Calculated properties

Formula; Symmetry; System; expt.; Method; Result
monoclinic gallium tantalate; No. 13; temperature: 300; -; Boltzmann equation in PET-MAD, on a structure that the potential relaxed and DFT didn't; "mean lattice thermal conductivity at 300 K by the Boltzmann equation in a learned potential 9.71 W/(m K); lattice thermal conductivity in its best direction at 300 K by the Boltzmann equation in a learned potential 12.36 W/(m K); lattice thermal conductivity in its worst direction at 300 K by the Boltzmann equation in a learned potential 7.22 W/(m K); ratio of the best direction's lattice thermal conductivity to the worst's at 300 K by the Boltzmann equation in a learned potential 1.71; mean lattice thermal conductivity with one isotope of each element at 300 K by the Boltzmann equation in a learned potential 9.74 W/(m K); mean width of the phonons, as a share of their frequency, at 300 K by the Boltzmann equation in a learned potential 1.8 %"
orthorhombic lanthanum scandate; No. 62; temperature: 300; -; Boltzmann equation in PET-MAD, on a structure that the potential relaxed and DFT didn't; "mean lattice thermal conductivity at 300 K by the Boltzmann equation in a learned potential 4.20 W/(m K); mean lattice thermal conductivity with one isotope of each element at 300 K by the Boltzmann equation in a learned potential 4.21 W/(m K); mean width of the phonons, as a share of their frequency, at 300 K by the Boltzmann equation in a learned potential 2.8 %; share of the lattice thermal conductivity that is tunnelling between modes at 300 K by the Boltzmann equation in a learned potential 11 %; share of the heat-carrying phonons' scattering that is by four-phonon collisions at 300 K by the Boltzmann equation in a learned potential 6 %; free path beyond which half of the heat is carried at 300 K by the Boltzmann equation in a learned potential 35.9 nm"
hexagonal Sr2UN3Br; No. 194; temperature: 300; -; Boltzmann equation in PET-OMat, on a structure that the potential relaxed and DFT didn't; "mean lattice thermal conductivity at 300 K by the Boltzmann equation in a learned potential 3.56 W/(m K); lattice thermal conductivity in its best direction at 300 K by the Boltzmann equation in a learned potential 4.73 W/(m K); lattice thermal conductivity in its worst direction at 300 K by the Boltzmann equation in a learned potential 1.23 W/(m K); ratio of the best direction's lattice thermal conductivity to the worst's at 300 K by the Boltzmann equation in a learned potential 3.85; mean lattice thermal conductivity with one isotope of each element at 300 K by the Boltzmann equation in a learned potential 3.58 W/(m K); mean width of the phonons, as a share of their frequency, at 300 K by the Boltzmann equation in a learned potential 2.1 %"
CuBS2; I-42d; temperature: 300; -; Boltzmann equation in PET-MAD, on a structure that the potential relaxed and DFT didn't; "mean lattice thermal conductivity at 300 K by the Boltzmann equation in a learned potential 10.58 W/(m K); lattice thermal conductivity in its best direction at 300 K by the Boltzmann equation in a learned potential 11.87 W/(m K); lattice thermal conductivity in its worst direction at 300 K by the Boltzmann equation in a learned potential 9.94 W/(m K); ratio of the best direction's lattice thermal conductivity to the worst's at 300 K by the Boltzmann equation in a learned potential 1.19; mean lattice thermal conductivity with one isotope of each element at 300 K by the Boltzmann equation in a learned potential 10.74 W/(m K); mean width of the phonons, as a share of their frequency, at 300 K by the Boltzmann equation in a learned potential 1.6 %"
tetragonal lead tungstate; No. 88; temperature: 300; -; Boltzmann equation in PET-MAD, on a structure that the potential relaxed and DFT didn't; "mean lattice thermal conductivity at 300 K by the Boltzmann equation in a learned potential 1.34 W/(m K); lattice thermal conductivity in its best direction at 300 K by the Boltzmann equation in a learned potential 1.41 W/(m K); lattice thermal conductivity in its worst direction at 300 K by the Boltzmann equation in a learned potential 1.21 W/(m K); ratio of the best direction's lattice thermal conductivity to the worst's at 300 K by the Boltzmann equation in a learned potential 1.17; mean lattice thermal conductivity with one isotope of each element at 300 K by the Boltzmann equation in a learned potential 1.35 W/(m K); mean width of the phonons, as a share of their frequency, at 300 K by the Boltzmann equation in a learned potential 5.5 %"
orthorhombic Li2PdO2; No. 71; temperature: 300; -; Boltzmann equation in PET-MAD, on a structure that the potential relaxed and DFT didn't; "mean lattice thermal conductivity at 300 K by the Boltzmann equation in a learned potential 19.19 W/(m K); lattice thermal conductivity in its best direction at 300 K by the Boltzmann equation in a learned potential 33.68 W/(m K); lattice thermal conductivity in its worst direction at 300 K by the Boltzmann equation in a learned potential 10.61 W/(m K); ratio of the best direction's lattice thermal conductivity to the worst's at 300 K by the Boltzmann equation in a learned potential 3.17; mean lattice thermal conductivity with one isotope of each element at 300 K by the Boltzmann equation in a learned potential 19.96 W/(m K); mean width of the phonons, as a share of their frequency, at 300 K by the Boltzmann equation in a learned potential 1.8 %"
BiTeCl; P63mc; temperature: 300; -; Boltzmann equation in PET-MAD (on a structure that the potential relaxed and DFT didn't); "mean lattice thermal conductivity at 300 K by the Boltzmann equation in a learned potential 2.00 W/(m K); lattice thermal conductivity in its best direction at 300 K by the Boltzmann equation in a learned potential 2.70 W/(m K); lattice thermal conductivity in its worst direction at 300 K by the Boltzmann equation in a learned potential 0.50 W/(m K); ratio of the best direction's lattice thermal conductivity to the worst's at 300 K by the Boltzmann equation in a learned potential 5.15; mean lattice thermal conductivity with one isotope of each element at 300 K by the Boltzmann equation in a learned potential 2.00 W/(m K); mean width of the phonons, as a share of their frequency, at 300 K by the Boltzmann equation in a learned potential 4.9 %"
monoclinic Ho3SbO3; No. 12; temperature: 300; -; Boltzmann equation in PET-OMat, on a structure that the potential relaxed and DFT didn't; "mean lattice thermal conductivity at 300 K by the Boltzmann equation in a learned potential 1.63 W/(m K); lattice thermal conductivity in its best direction at 300 K by the Boltzmann equation in a learned potential 2.29 W/(m K); lattice thermal conductivity in its worst direction at 300 K by the Boltzmann equation in a learned potential 1.27 W/(m K); ratio of the best direction's lattice thermal conductivity to the worst's at 300 K by the Boltzmann equation in a learned potential 1.80; mean lattice thermal conductivity with one isotope of each element at 300 K by the Boltzmann equation in a learned potential 1.63 W/(m K); mean width of the phonons, as a share of their frequency, at 300 K by the Boltzmann equation in a learned potential 5.9 %"
tetragonal CuAl4Sb3Te2; No. 119; temperature: 300; -; Boltzmann equation in PET-MAD (on a structure that the potential relaxed and DFT didn't); "mean lattice thermal conductivity at 300 K by the Boltzmann equation in a learned potential 16.10 W/(m K); lattice thermal conductivity in its best direction at 300 K by the Boltzmann equation in a learned potential 17.60 W/(m K); lattice thermal conductivity in its worst direction at 300 K by the Boltzmann equation in a learned potential 13.2 W/(m K); ratio of the best direction's lattice thermal conductivity to the worst's at 300 K by the Boltzmann equation in a learned potential 1.33; mean lattice thermal conductivity with one isotope of each element at 300 K by the Boltzmann equation in a learned potential 16.60 W/(m K); mean width of the phonons, as a share of their frequency, at 300 K by the Boltzmann equation in a learned potential 0.5 %"
rhombohedral ZnGaBiTe; No. 160; temperature: 300, grain: 50; -; Boltzmann equation in PET-MAD (on a structure that the potential relaxed and DFT didn't); "mean lattice thermal conductivity at 300 K by the Boltzmann equation in a learned potential 13.00 W/(m K); lattice thermal conductivity in its best direction at 300 K by the Boltzmann equation in a learned potential 13.50 W/(m K); lattice thermal conductivity in its worst direction at 300 K by the Boltzmann equation in a learned potential 12.1 W/(m K); ratio of the best direction's lattice thermal conductivity to the worst's at 300 K by the Boltzmann equation in a learned potential 1.12; mean lattice thermal conductivity with one isotope of each element at 300 K by the Boltzmann equation in a learned potential 13.30 W/(m K); mean width of the phonons, as a share of their frequency, at 300 K by the Boltzmann equation in a learned potential 0.8 %"
PbBeF4; I41/a; temperature: 300; -; Boltzmann equation in PET-MAD, on a structure that the potential relaxed and DFT didn't; "mean lattice thermal conductivity at 300 K by the Boltzmann equation in a learned potential 1.25 W/(m K); lattice thermal conductivity in its best direction at 300 K by the Boltzmann equation in a learned potential 1.41 W/(m K); lattice thermal conductivity in its worst direction at 300 K by the Boltzmann equation in a learned potential 0.94 W/(m K); ratio of the best direction's lattice thermal conductivity to the worst's at 300 K by the Boltzmann equation in a learned potential 1.51; mean lattice thermal conductivity with one isotope of each element at 300 K by the Boltzmann equation in a learned potential 1.25 W/(m K); mean width of the phonons, as a share of their frequency, at 300 K by the Boltzmann equation in a learned potential 7.8 %"
Ba2YBiO6; R-3; temperature: 300; -; Boltzmann equation in PET-MAD, on a structure that the potential relaxed and DFT didn't; "mean lattice thermal conductivity at 300 K by the Boltzmann equation in a learned potential 2.12 W/(m K); lattice thermal conductivity in its best direction at 300 K by the Boltzmann equation in a learned potential 2.45 W/(m K); lattice thermal conductivity in its worst direction at 300 K by the Boltzmann equation in a learned potential 1.95 W/(m K); ratio of the best direction's lattice thermal conductivity to the worst's at 300 K by the Boltzmann equation in a learned potential 1.25; mean lattice thermal conductivity with one isotope of each element at 300 K by the Boltzmann equation in a learned potential 2.12 W/(m K); mean width of the phonons, as a share of their frequency, at 300 K by the Boltzmann equation in a learned potential 3.3 %"
tetragonal NaLi2PS4; No. 121; temperature: 300; -; Boltzmann equation in PET-MAD, on a structure that the potential relaxed and DFT didn't; "mean lattice thermal conductivity at 300 K by the Boltzmann equation in a learned potential 1.42 W/(m K); lattice thermal conductivity in its best direction at 300 K by the Boltzmann equation in a learned potential 1.65 W/(m K); lattice thermal conductivity in its worst direction at 300 K by the Boltzmann equation in a learned potential 0.97 W/(m K); ratio of the best direction's lattice thermal conductivity to the worst's at 300 K by the Boltzmann equation in a learned potential 1.69; mean lattice thermal conductivity with one isotope of each element at 300 K by the Boltzmann equation in a learned potential 1.44 W/(m K); mean width of the phonons, as a share of their frequency, at 300 K by the Boltzmann equation in a learned potential 6.1 %"
tetragonal aluminum tantalate; No. 109; temperature: 300; AlTaO4 (C2/m): thermal conductivity 3.9 W/(m K) (polycrystal, 94.5% dense, 298 K, laser flash with DSC heat capacity); Boltzmann equation in PET-MAD, on a structure that the potential relaxed and DFT didn't; "mean lattice thermal conductivity at 300 K by the Boltzmann equation in a learned potential 10.47 W/(m K); lattice thermal conductivity in its best direction at 300 K by the Boltzmann equation in a learned potential 13.25 W/(m K); lattice thermal conductivity in its worst direction at 300 K by the Boltzmann equation in a learned potential 9.08 W/(m K); ratio of the best direction's lattice thermal conductivity to the worst's at 300 K by the Boltzmann equation in a learned potential 1.46; mean lattice thermal conductivity with one isotope of each element at 300 K by the Boltzmann equation in a learned potential 10.47 W/(m K); mean width of the phonons, as a share of their frequency, at 300 K by the Boltzmann equation in a learned potential 1.9 %"
orthorhombic RhZnGa; No. 43; temperature: 300; -; Boltzmann equation in PET-MAD, on a structure that the potential relaxed and DFT didn't; "mean lattice thermal conductivity at 300 K by the Boltzmann equation in a learned potential 4.12 W/(m K); lattice thermal conductivity in its best direction at 300 K by the Boltzmann equation in a learned potential 4.28 W/(m K); lattice thermal conductivity in its worst direction at 300 K by the Boltzmann equation in a learned potential 3.82 W/(m K); ratio of the best direction's lattice thermal conductivity to the worst's at 300 K by the Boltzmann equation in a learned potential 1.12; mean lattice thermal conductivity with one isotope of each element at 300 K by the Boltzmann equation in a learned potential 4.16 W/(m K); mean width of the phonons, as a share of their frequency, at 300 K by the Boltzmann equation in a learned potential 1.9 %"
monoclinic MgScBO4; No. 11; temperature: 300; -; Boltzmann equation in PET-MAD, on a structure that the potential relaxed and DFT didn't; "mean lattice thermal conductivity at 300 K by the Boltzmann equation in a learned potential 11.10 W/(m K); lattice thermal conductivity in its best direction at 300 K by the Boltzmann equation in a learned potential 14.48 W/(m K); lattice thermal conductivity in its worst direction at 300 K by the Boltzmann equation in a learned potential 5.69 W/(m K); ratio of the best direction's lattice thermal conductivity to the worst's at 300 K by the Boltzmann equation in a learned potential 2.54; mean lattice thermal conductivity with one isotope of each element at 300 K by the Boltzmann equation in a learned potential 11.23 W/(m K); mean width of the phonons, as a share of their frequency, at 300 K by the Boltzmann equation in a learned potential 1.4 %"